- BaO2 (Pnma): LAK volume per atom 17.2 A^3/atom; vs measured: BaO2 (I4/mmm): volume = 16.33 Å³/atom (diffraction)